{"formula": "hexagonal LaYPd4Sn2", "sg": "No. 187", "xc": "r2SCAN", "ΔEf [eV per atom]": -0.89}
{"formula": "Cu2O", "sg": "P21/m", "xc": "r2SCAN", "ΔEf [eV per atom]": -0.35, "experiment": "Cu2O (cuprite, Pn-3m): formation enthalpy = -169 kJ/mol (298 K)"}
{"formula": "triclinic C13H13NO3S", "sg": "No. 2", "xc": "r2SCAN+rVV10", "ΔEf [eV per atom]": -0.19}
{"formula": "Rb4CdCl6", "sg": "R-3c", "xc": "r2SCAN+rVV10", "ΔEf [eV per atom]": -2.09, "experiment": "formation enthalpy = -2180 kJ/mol (by solution calorimetry)"}
{"formula": "orthorhombic ScPd2Sb", "sg": "No. 59", "xc": "r2SCAN", "ΔEf [eV per atom]": -0.88}
{"formula": "half-Heusler TiPdSb", "xc": "r2SCAN", "ΔEf [eV per atom]": -0.56}
{"formula": "hexagonal SrPd6Si4", "sg": "No. 187", "xc": "r2SCAN", "ΔEf [eV per atom]": -0.71}
{"formula": "trigonal CdRhPuO6", "sg": "No. 163", "xc": "r2SCAN", "ΔEf [eV per atom]": -1.74}
{"formula": "monoclinic SrInNbO5", "sg": "No. 15", "xc": "r2SCAN", "ΔEf [eV per atom]": -2.66}
{"formula": "cubic PdGaAl", "sg": "No. 216", "xc": "r2SCAN", "ΔEf [eV per atom]": -0.54}
{"formula": "tetragonal Sc2Ir4AlSi3", "sg": "No. 115", "xc": "r2SCAN", "ΔEf [eV per atom]": -1.02}
{"formula": "orthorhombic Y3CoC4", "sg": "No. 71", "xc": "r2SCAN", "ΔEf [eV per atom]": -0.32}
{"formula": "tetragonal Ba4Nb4O11", "sg": "No. 123", "xc": "r2SCAN", "ΔEf [eV per atom]": -2.94}
{"formula": "tetragonal La2MgZn2", "sg": "No. 127", "xc": "r2SCAN", "ΔEf [eV per atom]": -0.26}
{"formula": "tetragonal Y8Sn5P", "sg": "No. 82", "xc": "r2SCAN", "ΔEf [eV per atom]": -0.96}
{"formula": "RbAmSe2", "sg": "R-3m", "xc": "r2SCAN+rVV10", "ΔEf [eV per atom]": -1.76}
{"formula": "Ba5SrCa5", "sg": "P-6m2", "xc": "r2SCAN", "ΔEf [eV per atom]": 0.06}
{"formula": "orthorhombic Rb2C3O3N3H", "sg": "No. 63", "xc": "r2SCAN", "ΔEf [eV per atom]": -1.02}
{"formula": "tetragonal Fe3Rh4Ge", "sg": "No. 123", "xc": "r2SCAN", "ΔEf [eV per atom]": -0.31}
{"formula": "monoclinic Cs2RbNpBr6", "sg": "No. 14", "xc": "r2SCAN+rVV10", "ΔEf [eV per atom]": -2.01}
{"formula": "tetragonal La6Co13Pb", "sg": "No. 140", "xc": "r2SCAN", "ΔEf [eV per atom]": -0.12}
{"formula": "orthorhombic HfFeAs", "sg": "No. 62", "xc": "r2SCAN", "ΔEf [eV per atom]": -0.66}
{"formula": "orthorhombic La4CoInTe", "sg": "No. 63", "xc": "r2SCAN", "ΔEf [eV per atom]": -0.71}
{"formula": "rhombohedral AcCu2Al", "sg": "No. 166", "xc": "r2SCAN", "ΔEf [eV per atom]": -0.32}